{"formula": "CaSiF6", "sg": "R-3", "case": "-1% uniaxial strain along [0001]", "xc": "r2SCAN meta-GGA", "remark": "doubtful: it relaxed to a cell whose proportions differ from the given one's by over 8%", "average volume per atom [A^3/atom]": 13.2}
{"formula": "PdPtSi₂", "sg": "P4mm", "case": "under uniaxial strain of +0.5% in the [100] direction", "xc": "DFT (PBEsol)", "density of states within about 0.2 eV of the Fermi energy [states/eV per atom]": 0.188, "avg. Fermi velocity vF [10⁵ m/s]": 7.377, "strain energy per atom [meV per atom]": 0.122, "axial stress under uniaxial loading (tensile positive) [GPa]": 0.524}
{"formula": "Cd₂Ta₃O₈", "sg": "C2/m", "xc": "r2SCAN meta-GGA", "average distance from the Cd site to its 6 nearest neighbors [angstrom]": 2.399}
{"formula": "Bi₂Sb₂STe₅", "sg": "R3m", "case": "under uniaxial strain of -1% in the [112̄0] direction", "xc": "HSE06+D3", "calculated Eg^dir [eV]": 0.767, "strain energy per atom [meV per atom]": 0.309, "axial stress under uniaxial loading (tensile positive) [GPa]": -0.602}
{"formula": "MgMn₂SnO₆", "sg": "R3", "xc": "MACE-MPA-0 (machine-learned potential)", "remark": "without LO-TO splitting", "highest optical phonon frequency at Γ [1/cm]": 558}
{"formula": "MnOs₆Ga", "sg": "P6̄m2", "xc": "DFT-LDA", "lowest optical-branch frequency at the BZ center (negative for an imaginary mode) [1/cm]": 59.04}
{"formula": "In₃B₂As₅", "sg": "Imm2", "case": "biaxial ε∥ = -1.5%, (100) plane", "xc": "r2SCAN meta-GGA", "strain energy per atom [meV per atom]": 5.869, "average in-plane stress (σxx + σyy)/2 (tensile > 0) [GPa]": -2.863}
{"formula": "ScIrPdB2", "sg": "I-4m2", "xc": "r2SCAN meta-GGA", "elastic stiffness constant C33 [GPa]": 375.2, "elastic stiffness constant C44 [GPa]": 125.7, "Poisson's ratio from the Hill-averaged bulk and shear moduli": 0.263, "isotropic aggregate VP [km/s]": 6.356, "transverse wave speed cT in a polycrystalline solid [km/s]": 3.602, "Debye temperature from elastic constants [K]": 517.5}
{"formula": "CeCu₃B", "sg": "Pm3̄m", "case": "with the lattice vectors of CeRh₃B", "xc": "DFT-LDA", "spin polarisation in the vicinity of the Fermi level [%]": 77.83}
{"formula": "Mg4ScAg5", "sg": "P4/mmm", "xc": "PET-OMat-S (machine-learned potential)", "Hill-averaged shear modulus GH [GPa]": 27.69, "E_VRH [GPa]": 72.58, "elastic stiffness constant C11 [GPa]": 82.45, "elastic stiffness constant C12 [GPa]": 53.59, "elastic stiffness constant C13 [GPa]": 55.12, "elastic stiffness constant C33 [GPa]": 82.44}
{"formula": "tristrontium diarsenide", "sg": "Immm", "xc": "RPA@r2SCAN", "remark": "doubtful: it includes the strain energy of another functional's geometry", "formation enthalpy [eV/atom]": -1.17, "lab value": "Sr3As2 (phase not stated): formation enthalpy -147.3 kcal/mol (298 K)"}
{"formula": "Au₃InSb₂", "sg": "Cmcm", "case": "+2% [100] uniaxial strain, lateral dimensions fixed", "xc": "SCAN", "density of states within about 0.4 eV of the Fermi energy [states/eV per atom]": 0.349, "strain energy per atom [meV per atom]": 2.481, "axial stress under uniaxial loading (tensile positive) [GPa]": 1.977}
{"formula": "CsNaMg₂P₂", "sg": "P4mm", "xc": "DFT (PBEsol)", "average volume per atom [A^3/atom]": 26.3}
{"formula": "Co₈Ni", "sg": "I4/mmm", "xc": "MACE-MPA-0 (machine-learned potential)", "elastic stiffness constant C44 [GPa]": 147.8, "Poisson's ratio from the Hill-averaged bulk and shear moduli": 0.278, "isotropic aggregate VP [km/s]": 6.322, "transverse wave speed cT in a polycrystalline solid [km/s]": 3.506, "Debye temperature from elastic constants [K]": 524.1}
{"formula": "InGeTe₃", "sg": "R3̄", "case": "biaxial ε∥ = -3%, (0001) plane", "xc": "HSE06+D3", "calculated Eg^dir [eV]": 0.955, "strain energy per atom [meV per atom]": 19.00, "average in-plane stress (σxx + σyy)/2 (tensile > 0) [GPa]": -3.204}
{"formula": "CrZn", "sg": "P4/nmm", "case": "spins up-down-up-down", "xc": "HSE06 hybrid DFT", "calculated E_gap [eV]": 0.00}
{"formula": "Ti₃TaCo₄Ga₄", "sg": "Pmm2", "xc": "HISS", "density of states within about 0.4 eV of the Fermi energy [states/eV per atom]": 0.311, "spin polarisation in the vicinity of the Fermi level [%]": 16.05, "max. atomic spin moment ms [μB]": 2.062}
{"formula": "UAgP₂", "sg": "I4/mmm", "xc": "DFT (PBEsol)", "average volume per atom [A^3/atom]": 17.3}
{"formula": "ScTi₂FeO₆", "sg": "R3", "xc": "MS0", "remark": "doubtful: it includes the strain energy of another functional's geometry", "formation enthalpy [eV/atom]": -2.94}
{"formula": "TiPt9Cu2", "sg": "I4/mmm", "case": "I4/mmm order with 67% unlike pairs", "xc": "MACE-MPA-0 (machine-learned potential)", "Hill-averaged shear modulus GH [GPa]": 84.38, "E_VRH [GPa]": 224.6, "max. Γ phonon freq. (computed cell) [1/cm]": 216.3, "relative energy vs. P4/mmm ordering [meV per atom]": 15.76, "Poisson's ratio from the Hill-averaged bulk and shear moduli": 0.331, "isotropic aggregate VP [km/s]": 4.326}
{"formula": "MgCd2Zn4Te7", "sg": "R3m", "case": "+1.5% biaxial strain in the (0001) plane", "xc": "DFT (PBEsol)", "average volume per atom [A^3/atom]": 31.0}
{"formula": "cyclohexaselenium (elemental selenium)", "case": "at 4.5 GPa", "xc": "HSE06+D3", "average volume per atom [A^3/atom]": 23.0, "lab value": "Se (R-3) at ambient pressure: volume 27.51 Å³/atom (diffraction)"}
{"formula": "copper(II) cyanamide", "sg": "R3̄m", "xc": "PET-OMAD-S (machine-learned potential)", "elastic stiffness constant C44 [GPa]": 16.74, "Poisson's ratio from the Hill-averaged bulk and shear moduli": 0.420, "isotropic aggregate VP [km/s]": 5.776, "transverse wave speed cT in a polycrystalline solid [km/s]": 2.146, "Debye temperature from elastic constants [K]": 338.7}
{"formula": "GaAl₄As₄Sb", "sg": "Imm2", "case": "biaxial ε∥ = +1.5%, (001) plane", "xc": "HSE06 hybrid DFT", "calculated E_gap [eV]": 1.61}
{"formula": "Ti2PtNiSi2", "sg": "R3m", "xc": "DFT (PBEsol)", "Hill-averaged shear modulus GH [GPa]": 82.54, "E_VRH [GPa]": 213.8, "elastic stiffness constant C11 [GPa]": 287.4, "elastic stiffness constant C12 [GPa]": 121.5, "elastic stiffness constant C13 [GPa]": 109.6, "elastic stiffness constant C33 [GPa]": 310.7}
{"formula": "Rh₅AgP", "sg": "P4/mmm", "xc": "r2SCAN meta-GGA", "formation enthalpy [eV/atom]": -0.12}
{"formula": "VMo₂NbO₈", "sg": "P2/m", "case": "biaxial ε∥ = +0.5%, (100) plane", "xc": "r2SCAN meta-GGA", "average volume per atom [A^3/atom]": 10.9}
{"formula": "Na2ZnSnSe4", "sg": "I-42m", "case": "I-42m order with 100% unlike pairs", "xc": "MACE-MPA-0 (machine-learned potential)", "average volume per atom [A^3/atom]": 25.3}
{"formula": "CaLaY₂Te₄", "sg": "P2/m", "case": "+1.6% [001] uniaxial strain, lateral dimensions fixed", "xc": "DFT (PBEsol)", "calculated E_gap [eV]": 0.00}
{"formula": "Ag2GeSTe2", "sg": "Cmc21", "case": "+0.8% uniaxial strain along [100]", "xc": "DFT (PBEsol)", "589 nm reflectivity [%]": 30.19, "refractive index at a wavelength of 589 nm": 2.920, "extinction coefficient at 589 nm": 1.169, "refractive index at a wavelength of 193 nm": 1.542, "extinction coefficient at 193 nm": 1.954}
{"formula": "iron monoboride", "sg": "Pnma", "xc": "TM", "magnetization M [Bohr magnetons per atom]": 0.60, "lab value": "saturation moment per atom 0.56 μB (extrapolated to 0 K)"}
{"formula": "Cs₂NaVI₆", "sg": "P3̄m1", "case": "[11̄00]–[0001] shear strain: +3%", "xc": "r2SCAN meta-GGA", "remark": "doubtful: the run may have ended in a false, metastable or unconverged electronic or spin state", "calculated E_gap [eV]": 0.00}